First-principles data

Calculations on the neutral Se vacancy in wurtzite zinc monoselenide (P6_3mc) (calculated in a cell of 36 atoms) with PBE yield a computed largest energy gap near the Fermi level of 1.554 eV and a computed electronic gap between occupied and empty levels of 1.554 eV. Experimentally, undoped ZnSe (wurtzite, P63mc) has a band gap of 2.8 eV (300 K, direct). With PBE, we obtain for the (001) face of AuCuIn (Cmcm) (4.5 Å slab) a surface formation energy of 0.7 J m-2. With PBEsol, we obtain for the (110) face of titanium(III) nitride (8.9 Å slab) a density of states at the Fermi energy of 0.374 states/eV per atom. With PBE, we obtain for Al2Ni (P-3m1) a density of states within about 0.4 eV of the Fermi energy of 0.437 states/eV per atom. With PBEsol, we obtain for the (100) face of D022 titanium trialuminide (I4/mmm) (9.5 Å slab) a density of states within about 0.2 eV of the Fermi energy of 0.707 states/eV per atom. Calculations on a neutral C vacancy in Ti3CN2 (P-3m1) (24-atom cell) with r2SCAN yield a density of states within about 0.4 eV of the Fermi energy of 0.374 states/eV per atom. Calculations on the neutral Bi vacancy (site 2 of 3) in Bi3SbSTe5 (P1) (vs. pure elements, 30 atoms/cell) with PBE+D3(BJ) yield a defect formation enthalpy ΔHf of 1.9 eV. Calculations on a (001)-cut slab of TiRuGe (~12 Å thick, indexed on the ordered crystal's axes) with LDA yield a WF of 4.1 eV. Calculations on SrCaTi2O6 (I-42m) with r2SCAN yield a length of lattice vector a of 5.443 angstrom and a c-axis lattice parameter of 7.842 angstrom. With PBE, we obtain for a neutral H interstitial defect in M'-type yttrium orthotantalate (calculated in a cell of 24 atoms) (remark: doubtful) a max. atomic spin moment ms of 0.423 μB. Calculations on Bi2Sb2SeTe5 (Cm) with HSE06@PBE yield a computed minimum direct band gap of 0.329 eV. Calculations on KNa2AuO (P4/mmm) with HSE06+D3(BJ) (remark: doubtful: it includes the strain energy of another functional's geometry) yield an enthalpy of mixing ΔH_mix from the Pm-3m end members K3AuO and Na3AuO of 33.05 meV atom⁻¹. With PBEsol, we obtain for the (001) face of NaSb (P2_1/c) (11.0 Å slab) a computed bandgap of 0.8 eV. In the lab, bulk NaSb (P21/c) shows a band gap of 0.82 eV. With PBEsol, we obtain for the (11-20) face of NbAlMo (P3m1) (4.5 Å slab) a density of states within about 0.2 eV of the Fermi energy of 1.097 states/eV per atom. With PET-OMat-S (machine-learned potential), we obtain for the neutral Y vacancy in NaCl-type yttrium monosulphide (yttrium-rich, 32 atoms/cell) a defect formation enthalpy ΔHf of 1.1 eV. With RPBE, we obtain for the (11-20) face of TaNbC2 (P-6m2) (6.1 Å slab) a density of states within about 0.2 eV of the Fermi energy of 0.399 states/eV per atom. Calculations on Cl substituting for S in Cs4SnS4 (P-43m) (1 in 16) with PBE yield a length of lattice vector a of 7.237 angstrom, a mean shortest interatomic distance from the doping site of 3.445 angstrom and a relative variation of the volume per atom of 4.208 %. Calculations on GaSc2AlB2N6 (Cm) with vdW-DF-cx (remark: doubtful: it includes the strain energy of another functional's geometry) yield a heat of formation of -1.3 eV per atom. Calculations on the neutral Ti vacancy in tetragonal perovskite barium metatitanate (vs. pure elements, 40 atoms/cell) with PBEsol yield a defect formation enthalpy ΔHf of 14.7 eV. With PBE, we obtain for the (010) face of CoPtSi2 (Pmc2_1) (11.8 Å slab) a density of states within about 0.2 eV of the Fermi energy of 0.312 states/eV per atom. Calculations on the (010) face of IrGe (Pnma) (7.1 Å slab) with WC yield a computed bandgap of 0.0 eV. In experiments on bulk IrGe (Pnma), the band gap is 0 eV (a metal, no gap). Calculations on a 2D sheet of ScGe2SbS5 (P3m1) (N = 2 layers) with LDA yield a cleavage energy Ecl of 0.4 J m-2. With PBEsol, we obtain for InAl2N2As (P3m1) a volume per atom of 16 Å³ per atom. With RPBE, we obtain for S replacing Cl (site 2 of 2) in Li4Cl3Br (Cmmm) (1-in-12 replacement) a total spin moment ms of the cell of 1 μB and a max. atomic spin moment ms of 0.687 μB.